compound	symmetry	case	theory	remark	result	experimental value
Tm3Pt2Ga9(001)	Immm	-	DFT (r2SCAN)	-	vacuum work function 3.82 eV	-
SrCa3Y2Hf8Cu3Te6	I4/mmm	-	DFT (r2SCAN)	-	formation energy per atom -0.97 eV atom⁻¹	-
AlTi6O3	I4mm	-	DFT (r2SCAN)	-	formation energy per atom -1.77 eV atom⁻¹	-
CdBeSe2	I-42d	-	r2SCAN+rVV10	-	m_h* along the heaviest direction 0.73 mₑ; splitting between the top two valence bands at the VBM 0.11 eV; minimum splitting between the top two valence bands near the VBM 0.04 eV; splitting between the spin-up and spin-down valence band maxima 0.00 eV	-
Hf3NbN4	I4/mmm	-	DFT-PBEsol	-	magnetic moment 0.00 μB/atom	-
V2WO6	P42/mnm	-	r2SCAN+U	-	atomic volume 10.7 Å3/atom	volume = 10.55 Å³/atom (diffraction)
Hf3Zr6Pb2C6	P-31m	-	DFT (r2SCAN)	-	formation energy per atom -0.84 eV atom⁻¹	-
apatite-type Ba5V3O12Cl	-	-	r2SCAN+U	-	atomic volume 17.9 Å3/atom	volume = 17.76 Å³/atom (diffraction)
Li2BaGeS4	I-42m	-	PBE0	-	atomic volume 22.5 Å3/atom	-
TaW2Pt2	P4/mmm	(112) surface	DFT (r2SCAN)	-	γ_surf 2.47 J/m2	-
Mg3WN4	Pnma	-	r2SCAN+rVV10	-	bulk modulus B 119 GPa	-
Zn2AuGaTe4	I-42m	-	HSEsol	-	atomic volume 28.4 Å3/atom	-
LiC6	P6/mmm	-	DFT (r2SCAN)	-	weighted surface energy γ̄ (Wulff shape) 0.94 J/m2; proportion of the equilibrium particle surface occupied by the dominant facet type 51 %; equilibrium crystal shape (ECS) flatness 5.6; crystal elongation from the Wulff construction 1; sphericity Ψ of the equilibrium particle shape 0.59; energy of formation of a 5 nm nanocrystal 0.075 eV atom⁻¹	-
Ba8Sr7Eu(O2)16	P1	-	DFT (r2SCAN)	-	atomic volume 15.7 Å3/atom	-
RhV4S8	P-1	-	DFT (r2SCAN)	-	bulk modulus B 74 GPa	-
Ag3CuS3	P2_1/m	-	DFT (r2SCAN)	-	highest magnetic moment on any atom 0.21 μ_B; spontaneous magnetization 0.00 T; magnitude of the spin polarisation of the Fermi-level density of states 0.00 %; FM stabilisation energy against the most favourable competing order -16 meV per magnetic atom	-
Y2CdF8	P21/c	-	DFT (r2SCAN)	-	magnetic moment 0.00 μB/atom	-
Zn5InTe6	R3m	-	DFT (r2SCAN)	-	bulk modulus B 45 GPa	-
ZnTe(110)	-	slab: large	the study of adsorption in HSE06 (starting from r2SCAN+rVV10's structures)	-	adsorption energy E_ads of CO calculated with the HSE06 hybrid functional -0.18 eV	-
TlSrO2(10-14)	R-3m	-	DFT (r2SCAN)	perhaps lowered by a distortion	γ_surf 0.02 J/m2	-
anatase-type ZrO2	I41/amd	-	DFT-PBEsol	-	atomic volume 14.2 Å3/atom	ZrO2 (P21/c): volume = 11.74 Å³/atom (diffraction)
In2Bi	P6_3/mmc	-	r2SCAN+rVV10	-	formation energy per atom 0.02 eV atom⁻¹	-
TaPd2	Immm	(013) surface	DFT (r2SCAN)	-	γ_surf 2.25 J/m2	-
BaSrMg2Ta2N6	Amm2	-	hybrid DFT (HSE06)	-	theoretical E_g^dir 2.89 eV	-
La2O3	P4_2/nmc	-	DFT (r2SCAN)	-	G-modulus 31 GPa; E-modulus 86 GPa	-
Zr5In7Al5Sn3(101)	F222	-	DFT (LDA)	-	γ_surf 1.25 J/m2	-
Cs2Sr3Ti4O11(OH)2	Fmm2	-	r2SCAN+rVV10	-	density ρ 4.95 g/cm^3; cohesive energy per atom 5.80 eV atom⁻¹	-
ZnInGa2As3Te	Pmn21	(010) surface	HSE06, as a correction to r2SCAN+rVV10	-	IP (HSE06) 5.09 eV; HSE06 electron affinity 4.03 eV	-
KSc20Se30	P2/m	-	DFT (r2SCAN)	-	bulk modulus B 22 GPa	-
Ac6N5F	C2/m	-	DFT-PBEsol	-	G-modulus 55 GPa; E-modulus 139 GPa	-
HgW2Se2S2	P6_3/mmc	-	DFT (r2SCAN)	-	bulk modulus B 38 GPa	-
Co3FeNb2O9	P-3	-	r2SCAN+rVV10	-	formation energy per atom -2.02 eV atom⁻¹	-